[HSE03] CoCrH6 (space group R-3): largest spin moment on one atom = 3.098 μB, median energy of the optical transitions = 3.540 eV
[vdW-DF2] ZnMnO3 (space group Cmcm): largest spin moment on one atom = 2.459 μB
[PBEsol+SOC] Sr2UCu2S5 (space group C2/m), +4.5% shear strain between [001] and [010]: largest spin moment on one atom = 1.613 μB, largest orbital moment on one atom, in size = 1.979 μB
[hybrid DFT (HSE06)] VRhTe (space group F-43m): largest spin moment on one atom = 2.172 μB
[DFT (r2SCAN)] HgCr2O4 (mercury chromite) (space group I4_1/amd), -1% biaxial strain in the (100) plane: largest spin moment on one atom = 2.425 μB, energy relative to the unstrained cell = 1.765 meV/atom, mean in-plane stress, positive in tension = -2.414 GPa; vs expt.: HgCr2O4 (Fd-3m): ordered moment = 1.74 μB (for Cr, assuming a single magnetic phase, at a low temperature, by neutron diffraction, on a polycrystal)
[r²SCAN+rVV10] CuFeO2 (cuprous ferrite) (space group C2/m): largest spin moment on one atom = 4.019 μB; vs expt.: ordered moment = 4.17 μB (for Fe, 4 K, neutron powder diffraction)
[DFT (r2SCAN)] TiMnCrO6 (space group P312), +2.4% shear strain between [0001] and [1-100] (remark: not the ground state): largest spin moment on one atom = 2.784 μB
[DFT (LDA)] Ag2Cr3TaS8 (space group R-3m), spins up-up-down: largest spin moment on one atom = 2.490 μB, energy relative to the parallel start = 21.36 meV per Cr atom
[hybrid DFT (HSE06)] NpNi2Ge2 (space group I4/mmm) (remark: doubtful: the cells may be in different spin or electronic states, so their differences needn't come from the stated change): largest spin moment on one atom = 3.244 μB
[hybrid DFT (HSE06)] Sr2MnWO6 (space group P21/c), +1.6% biaxial strain in the (100) plane (remark: not the ground state): largest spin moment on one atom = 4.432 μB, energy relative to the unstrained cell = 4.869 meV/atom, mean in-plane stress, positive in tension = 3.731 GPa; vs expt.: unstrained Sr2MnWO6 (P21/c): ordered moment = 4.54 μB (for Mn, 2.4 K, neutron powder diffraction)
[hybrid DFT (HSE06)] MnBeSe2 (space group I-42d), on the lattice of MgBeSe2: largest spin moment on one atom = 4.510 μB
[hybrid DFT (HSE06)] Mg3CuO4 (space group Cmmm): largest spin moment on one atom = 0.765 μB
[HSEsol] Cr3AgSe8 (space group C2/m), spins alternating (010) planes: largest spin moment on one atom = 3.221 μB
[DFT (r2SCAN)] IrF4 (iridium tetrafluoride) (space group Fdd2), +0.5% biaxial strain in the (100) plane: largest spin moment on one atom = 0.697 μB, energy relative to the unstrained cell = -0.076 meV/atom, mean in-plane stress, positive in tension = 0.255 GPa
[PBEsol+SOC] CrGaB2O6 (space group R-3), +2.25% uniaxial strain along [0001]: largest spin moment on one atom = 2.810 μB, largest orbital moment on one atom, in size = 0.031 μB
[HISS] MnGa2S4 (space group P-3m1) (remark: not the ground state): largest spin moment on one atom = 4.572 μB
[hybrid DFT (HSE06)] Sr3CuTiO6 (space group C2/c): largest spin moment on one atom = 0.659 μB
[LDA+U] Ba2GaFe3O8 (space group P3) (remark: not the ground state): largest spin moment on one atom = 4.142 μB
[BEEF-vdW] GdSH (space group P4/nmm), at 4 GPa: largest spin moment on one atom = 6.758 μB
[MS-PBEl] BaTi2InO6 (space group Cm), on the lattice of BaTi2AlO6: largest spin moment on one atom = 0.767 μB
[DFT (r2SCAN)] NaMnSnO4 (space group Cmcm): largest spin moment on one atom = 3.770 μB
[DFT (LDA)] CsInVCl6 (space group P312), spins up-down-up-down: largest spin moment on one atom = 2.564 μB, energy relative to the parallel start = 0.008 meV per V atom
[DFT-PBEsol] MnReIr8 (space group P4/m), spins parallel: largest spin moment on one atom = 2.396 μB, density of states within about 0.4 eV of the Fermi level = 0.882 states/eV per atom, spin polarisation near the Fermi level = 0.26 %
[DFT (r2SCAN)] Cu3Au-type PtNi3, +1.2% shear strain between [110] and [001]: largest spin moment on one atom = 0.852 μB